Formula, Space group, System, Theory, Remark, Result, measured
MgCd2ZnS4, P3m1, "Fe substituting for Zn, 1 in 4", r2SCAN meta-GGA, -, calculated maximum gap around the Fermi energy 1.211 eV; calculated occupied-unoccupied gap 0.000 eV, -
(110) chalcopyrite CuTlSe2 surface, -, 4.1 Å film, HSE06 hybrid DFT, -, ionization potential 5.4 eV, -
Sn3SeTe2, P-3m1, "(11-20) surface, 8.9 Å film", DFT (PBEsol), -, conduction band minimum below the vacuum level 3.9 eV, -
(110) zinc-blende Sn0.5Ge0.5 surface, -, "4.4 Å film, hydrogen-capped", DFT-LDA, -, ionization potential 5.0 eV, -
LaYTaNbO8, P2, -, SevenNet-l3i5 (machine-learned potential), -, isotropic shear modulus μ (Hill approximation) 56.81 GPa; modulus of elasticity (Hill average) 148.8 GPa; highest Γ-point phonon frequency of the simulation cell 770.7 cm⁻¹; ΔE_mix vs. P2 LaYTa2O8 and P2 LaYNb2O8 -0.043 meV/atom; Poisson's ratio (Voigt–Reuss–Hill average) 0.309; polycrystalline longitudinal elastic wave velocity vl 5.623 km/s, -
(100) rutile-type zirconia surface, -, 4.9 Å film, r2SCAN meta-GGA, -, conduction band minimum below the vacuum level 3.2 eV, ZrO2 (phase not stated): electron affinity = 2.07 eV
ordered MoSe1.5Te0.5, P3m1, "Al-for-Mo substitution (AlMo) (next to 6 Se), 1 in 8", DFT (PBE), -, calculated maximum gap around the Fermi energy 0.515 eV; calculated occupied-unoccupied gap 0.000 eV, "MoSe1.5Te0.5 (alloy, P63/mmc): optical gap = 1.42 eV (1 layer, photoluminescence peak)"
2H-silicon carbide, -, "neutral C antisite on the Si site (CSi), 36-atom cell, Si-rich", DFT (PBEsol), doubtful: it includes the strain energy of another functional's geometry, defect formation enthalpy ΔHf 4.3 eV, -
Co2Pt3Ni, C2/m, -, DFT (PBEsol), -, lattice parameter a 13.71 angstrom; unit-cell parameter b 2.667 angstrom; lattice constant c 4.496 angstrom; density 16.16 g/cm^3; mean nearest-neighbor separation 2.582 angstrom; β (conventional cell) 107.8 degrees, -
Mo2CrN3, P-6m2, -, DFT (PBE), doubtful: it includes the strain energy of another functional's geometry, ΔHf -0.3 eV/atom, -
RuNbO4, Cmmm, -, DFT (PBEsol), -, lowest zone-center optical phonon frequency (negative if imaginary) -182.4 cm⁻¹, -
(100) rutile chromium dioxide surface, -, 4.4 Å film, PET-OMat-S (machine-learned potential), -, E_surf 1.2 J/m^2, -
Ga3AsSb2, P3m1, "S-for-Sb substitution (SSb) (site 1 of 2), under +3% of biaxial strain in the (0001) plane ({111} on the underlying cubic axes), 1 in 8", r2SCAN meta-GGA, doubtful, DOS near EF (about ±0.4 eV) 0.114 states/eV per atom, -
(010) BaSrZn2O2S2 surface, Amm2, 9.6 Å film, HSEsol, -, calculated energy band gap 3.1 eV, -
Ti2Ni2GeSi, P21/m, -, DFT (PBEsol), -, ΔHf -0.8 eV/atom, -
BaZrAl4Ge4, P2/m, -, MACE-MPA-0 (machine-learned potential), -, ΔHf -0.2 eV/atom, -